Calculated properties

orthorhombic indium aluminum arsenide InAl2As3 (Imm2) by GW (G0W0@r2SCAN) -> calculated band gap 2.1 eV
monoclinic niobium dioxide fluoride (P21) by r2SCAN+rVV10 -> calculated band gap 2.8 eV [experimental value: NbO2F (alloy, Pm-3m): band gap 3.1 eV (diffuse reflectance)]
orthorhombic plumbous oxide (Ibam) by r2SCAN+rVV10 -> calculated band gap 2.3 eV [experimental value: PbO (phase not stated): band gap 2.76 eV]
Mg4SbBr5 (C2/m) by r2SCAN+rVV10 -> calculated band gap 0.8 eV
Ruddlesden-Popper Ba2ZrS4, start: r²SCAN by GW (G0W0@r2SCAN) -> calculated band gap 1.8 eV
orthorhombic Cs3Mn2GeCl9 (Amm2) by DFT-HSE06 -> calculated band gap 2.7 eV
triclinic sodium titanium oxide Na2TiO3 (P-1) by DFT-r2SCAN -> calculated band gap 3.8 eV
cubic sodium lithium arsenide Na3Li9As4 (Pm-3m) by DFT-HSE06 -> calculated band gap 1.5 eV
K2Te3 (Pnma) by DD-RSH-CAM with spin-orbit coupling -> calculated band gap 1.4 eV
tetragonal bismuth aluminum sulfide BiAl2S4 (P4/nnc) by DFT-HSE06 -> calculated band gap 3.4 eV
monoclinic yttrium chromium oxide Y2CrO6 (C2/c) by DFT-r2SCAN -> calculated band gap 2.1 eV
rhombohedral magnesium scandium tantalum oxide Mg2ScTaO6 (R3) by DFT-HSE06 -> calculated band gap 6.1 eV
rhombohedral dysprosium orthoborate (R-3c) by DFT-r2SCAN (remark: 4f levels left out) -> calculated band gap 5.8 eV
tetragonal K-Sm-Hg-Tl compound KSm2Hg2Tl (P4/mmm) by DFT-r2SCAN (remark: 4f levels left out) -> calculated band gap 0.0 eV
Na2Cd2SnAs (P4mm) by DFT-r2SCAN -> calculated band gap 0.0 eV
tetragonal thorium orthogermanate (I41/a) by DD-r2SCANH with spin-orbit coupling -> calculated band gap 7.2 eV